[r2SCAN+U] maricite sodium iron phosphate: mean atomic volume = 11.1 Å³ per atom; vs experiment: volume = 11.12 Å³/atom (diffraction)
[r²SCAN] Bi₂Cu₂O₂SeS (P4mm): mean atomic volume = 16.7 Å³ per atom
[r2SCAN+rVV10] CsMgSb (P4/nmm): mean atomic volume = 35.7 Å³ per atom
[r²SCAN] Ba₃CaSn₂O₆ (P-3m1): mean atomic volume = 19.1 Å³ per atom
[r²SCAN] SrSbF₇ (P-1): mean atomic volume = 14.9 Å³ per atom
[r²SCAN] MoPt (Pmma): mean atomic volume = 15.1 Å³ per atom
[r²SCAN] orthorhombic perovskite barium titanate: mean atomic volume = 13.0 Å³ per atom; vs experiment: volume = 12.87 Å³/atom (diffraction)
[r²SCAN] potassium tetrafluorozincate (I4/mmm): mean atomic volume = 15.3 Å³ per atom; vs experiment: volume = 15.42 Å³/atom (diffraction)
[r2SCAN+rVV10] AgV₂F₁₂ (P-1): mean atomic volume = 12.8 Å³ per atom
[r²SCAN] CuInTiS3 (P21/m): mean atomic volume = 20.2 Å³ per atom
[r²SCAN] Nb₅Te₄ (I4/m): mean atomic volume = 22.2 Å³ per atom; vs experiment: volume = 21.63 Å³/atom (diffraction)
[r²SCAN] Ca2LaSbO6 (Pc): mean atomic volume = 13.7 Å³ per atom
[r²SCAN] delta′-NbN (P63/mmc): mean atomic volume = 10.7 Å³ per atom; vs experiment: volume = 10.55 Å³/atom (diffraction)
[r²SCAN] Ba4Ir3NbO12 (R-3m): mean atomic volume = 13.8 Å³ per atom
[r²SCAN] BiIrO₄ (P2₁/c): mean atomic volume = 12.6 Å³ per atom
[r2SCAN+U] HfTiF₆ (R-3m): mean atomic volume = 17.6 Å³ per atom